Simulation summary

tetragonal BaC2 [I4/mmm] was studied in r2SCAN0, where its theoretical direct band gap equals 4.36 eV.

As measured, CaMg2 (P63/mmc) has a = 6.253, c = 10.143 Å (diffraction). Within AM05, hexagonal Laves phase CaMg2 is found to have a lattice constant a of 6.211 Å and a length of lattice vector c of 9.978 Å.

When TlCl (Pm-3m) is measured, the shear modulus is 9.3 GPa, the Young's modulus is 24 GPa, the Poisson's ratio is 0.33 (CsCl type, 300 K, Hill average from single-crystal constants, ultrasonic pulse), the C11 is 40.3 GPa (single crystal) and the C12 is 15.3 GPa (single crystal). Within B3LYP, TlCl [Pm-3m] is found to have an effective isotropic shear modulus μ of 5.54 GPa, a polycrystalline elastic modulus E of 15.2 GPa, a Poisson's ratio (polycrystalline average) of 0.373, an elastic stiffness c11 of 38.6 GPa, an elastic stiffness c12 of 10.6 GPa and an elastic stiffness c13 of 10.6 GPa.

Within BLYP, 1T-VSe2 (remark: it relaxed far from the starting structure) is found to have a spin moment of vanadium of 1.12 μ_B.